First-principles data

| formula | symmetry | case | functional | remark | result | measured |
|---|---|---|---|---|---|---|
| TiMo6Ga | Amm2 | - | HSE | doubtful: the average over energy may be far from the value at the Fermi level itself, and can even change the other way | density of states within about 0.2 eV of the Fermi energy 0.648 states/eV per atom | - |
| CaLa2Ir | #160 | at p = 4 GPa | SOGGA | - | volume 31 Å^3/atom | - |
| Ca3MgPSbI2 | #6 | - | GGA-PBEsol | - | Voigt–Reuss–Hill shear modulus 17.98 GPa; VRH Young's modulus 44.95 GPa; Voigt-Reuss-Hill Poisson ratio ν_VRH 0.250; vL (polycrystal) 3.780 km s⁻¹; transverse elastic wave velocity in the polycrystal 2.183 km s⁻¹ | - |
| SrMgTe2 | R-3m | - | GGA-PBEsol | - | hole effective mass mh* harmonically averaged over directions 0.288 m₀; Voigt–Reuss–Hill shear modulus 22.96 GPa; VRH Young's modulus 58.31 GPa; elastic constant C11 69.27 GPa; elastic constant C12 27.05 GPa | - |
| MgPbSn2Te4 | #10 | (001)-plane biaxial strain: +1.5% | SCAN | - | calculated band gap 0.0 eV | - |
| Pb2CaS3 | P-3m1 | - | GGA-PBEsol | - | min. optical phonon freq. at Γ (imag. as negative) 47.57 cm^-1 | - |
| Sc3GaAl2N6 | #156 | fixed In3GaAl2N6 cell | HSE | - | calculated direct gap Eg,dir 3.998 eV | - |
| ScYO4 | #8 | - | OFR2 | doubtful | hole effective mass mh* harmonically averaged over directions 1.906 m₀ | - |
| Li2AgAuSnS4 | #23 | - | DFT-LDA | - | volume 20 Å^3/atom | - |
| GaAlN2 | #166 | at p = 6 GPa | r²SCAN | - | min. optical phonon freq. at Γ (imag. as negative) 204.6 cm^-1 | - |
| ZrNbAl4 | #216 | (001)-plane biaxial strain: +1% | GGA-PBEsol | - | volume 17 Å^3/atom | - |
| In6AlAs7 | #119 | fixed In6AlP7 cell | r²SCAN | - | calculated direct gap Eg,dir 0.935 eV | - |
| In4SbBi3 | #215 | - | AM05 | - | formation energy 0.0 eV per atom | - |
| Sr3ZnN2O | #123 | - | MACE-MPA-0+D3(BJ) (machine-learned potential) | - | volume 18 Å^3/atom | - |
| CoSiO3 (cobalt metasilicate) | #51 | - | PBEsol+SOC | - | maximum atom-resolved spin moment 2.577 μB; largest single-atom μ_orb (magnitude) 0.264 μB | - |
| MgSiF6 (magnesium fluorosilicate) | #225 | - | TASK | - | calculated band gap 11.4 eV | - |
| antiperovskite Sc3InN | Pm-3m | - | optPBE-vdW | - | volume 18 Å^3/atom | volume 17.60 Å³/atom (diffraction) |
| Ir3Ga | #65 | - | PET-MAD-S 1.6 (machine-learned potential) | - | formation energy -0.1 eV per atom | - |
| Ba2GeSe4 | #40 | (001)-plane biaxial strain: -0.8% | GGA-PBEsol | without LO-TO splitting | highest Γ-point phonon frequency 272 cm^-1 | - |
| Ga2AlPSb2 | P3m1 | -0.75% uniaxial strain along [1-100] | GGA-PBEsol | - | density of states within about 0.2 eV of the Fermi energy 0.045 states/eV per atom; E_strain 0.371 meV per atom; uniaxial stress (tension positive) -0.624 GPa | - |
| InCuSn | F-43m | - | HSEsol | without LO-TO splitting | highest Γ-point phonon frequency 150 cm^-1 | - |
| Au8Al | I4/mmm | - | EAM (force field) | - | min. optical phonon freq. at Γ (imag. as negative) 62.90 cm^-1 | - |
| ScRhAu2 | #123 | uniaxial strain ∥ [110]: -1.5% | HSE | - | volume 16 Å^3/atom | - |
| BaY2O3 | #12 | - | PBEsol+U | - | density of states within about 0.4 eV of the Fermi energy 0.356 states/eV per atom | - |